Mn3Fe2RuAs3 in Amm2, +1.6% uniaxial strain along [100] / PET-OMat-S (machine-learned potential) / average volume per atom 13.6 Å³ per atom
rhombohedral C2 Ca1 O6 Pb1 in R-3, No. 148 / r²SCAN / average volume per atom 13.4 Å³ per atom
trigonal Au1 Ni2 Pt1 Si2 in P3m1, No. 156, -1% biaxial strain in the (0001) plane / PET-OMAD-S (machine-learned potential) / average volume per atom 13.6 Å³ per atom
spinel FeCr2S4 in Fd-3m, -1% biaxial strain in the (001) plane / GGA-PBE (remark: not the ground state) / average volume per atom 17.6 Å³ per atom [experiment: unstrained FeCr2S4 (Fd-3m): volume = 17.85 Å³/atom (diffraction)]
orthorhombic ordered TiTaSi$_{1.5}$Ge$_{0.5}$ in Pmm2, No. 25 / r²SCAN / average volume per atom 15.3 Å³ per atom
B1 cerium antimonide, -2% biaxial strain in the (001) plane / GGA-PBEsol / average volume per atom 29.4 Å³ per atom
w-boron nitride, +3% uniaxial strain along [0001] / PBEsol+D3(BJ) / average volume per atom 6.0 Å³ per atom [experiment: unstrained BN (F-43m): volume = 5.91 Å³/atom (diffraction)]
hexagonal As2 Sc1 W1 in P-6m2, No. 187, at 7.5 GPa / PET-OMat-S (machine-learned potential) / average volume per atom 17.8 Å³ per atom
BeHfSi in P63/mmc / GGA-PBEsol / average volume per atom 13.8 Å³ per atom
hexagonal B1 Ga1 Sb1 Ti6 in P-6, No. 174, at 16 GPa / r²SCAN / average volume per atom 14.5 Å³ per atom
α-tantalum metal, +2.4% uniaxial strain along [110] / GGA-PBE / average volume per atom 18.4 Å³ per atom [experiment: unstrained Ta (Im-3m): volume = 18.01 Å³/atom (diffraction)]
β-tin(IV) nitride in P6$_3$/m, No. 176, -2% biaxial strain in the (0001) plane / GGA-PBE / average volume per atom 16.7 Å³ per atom
face-centered cubic gold, at 4 GPa / GGA-PBEsol / average volume per atom 16.6 Å³ per atom [experiment: Au (Fm-3m) at ambient pressure: volume = 16.88 Å³/atom (293 K, diffraction)]
monoclinic Al1 Cu3 In2 O6 in C2/m, No. 12 / GGA-PBE / average volume per atom 12.8 Å³ per atom
rhombohedral Cu3 Ni3 Sn2 in R3m, No. 160 / GGA-PBEsol / average volume per atom 13.1 Å³ per atom
monoclinic Al1 Ga1 In1 N3 in Cc, No. 9, -0.8% uniaxial strain along [010] / PET-OMAD-S (machine-learned potential) / average volume per atom 12.2 Å³ per atom
Ge2SbGaTe5 in P3m1, +2% biaxial strain in the (0001) plane / rev-vdW-DF2 / average volume per atom 28.8 Å³ per atom
triclinic Co16 Ge1 P5 in P-1, No. 2 / GGA-PBE / average volume per atom 10.8 Å³ per atom
L12 Pt$_3$Fe / DFT-LDA (remark: not the ground state) / average volume per atom 14.1 Å³ per atom [experiment: volume = 14.42 Å³/atom (diffraction)]
orthorhombic ordered CsNbI$_{1.5}$Br$_{1.5}$ in Amm2, No. 38, +0.5% biaxial strain in the (001) plane / DFT-LDA / average volume per atom 32.5 Å³ per atom
orthorhombic Co1 Fe1 Ni1 Pt1 in Pmmm, No. 47 / EAM (force field) / average volume per atom 11.7 Å³ per atom
monoclinic ordered Al$_{0.6}$In$_{0.4}$P$_{0.6}$Sb$_{0.4}$ in Cm, No. 8 / GGA-PBE / average volume per atom 26.7 Å³ per atom
tetragonal Bi1 Ge1 S4 Sb1 in I-4m2, No. 119, at 8 GPa / GGA-PBEsol / average volume per atom 20.9 Å³ per atom
InAlPAs in Pmm2, +1% uniaxial strain along [100] / PET-MAD-S 1.6 (machine-learned potential) / average volume per atom 24.3 Å³ per atom
orthorhombic Cd2 Pb1 Se3 in Imm2, No. 44 / SevenNet-l3i5 (machine-learned potential) / average volume per atom 33.4 Å³ per atom
willemite-II silicon nitride, +1% uniaxial strain along [111] / GGA-PBEsol / average volume per atom 9.7 Å³ per atom [experiment: unstrained Si3N4 (P63/m): volume = 10.39 Å³/atom (200 K, diffraction)]
AlTaO4 in P-4m2 / MACE-MPA-0 (machine-learned potential) / average volume per atom 10.2 Å³ per atom [experiment: AlTaO4 (C2/m): volume = 11.73 Å³/atom (diffraction)]
trigonal ordered AlP$_{0.5}$As$_{0.5}$ in P3m1, No. 156, +2.4% biaxial strain in the (0001) plane / GGA-PBE / average volume per atom 23.0 Å³ per atom
TiVSi2 in Pmmm / r²SCAN / average volume per atom 13.5 Å³ per atom
wurtzite indium(III) nitride in P6$_3$mc, No. 186 / r²SCAN / average volume per atom 15.6 Å³ per atom [experiment: volume = 15.39 Å³/atom (diffraction)]
monoclinic As1 Cu1 Mn2 Se4 in Cm, No. 8 / GGA-PBEsol / average volume per atom 22.5 Å³ per atom
cubic Al1 Cu2 Ni1 in F-43m, No. 216 / r²SCAN / average volume per atom 11.7 Å³ per atom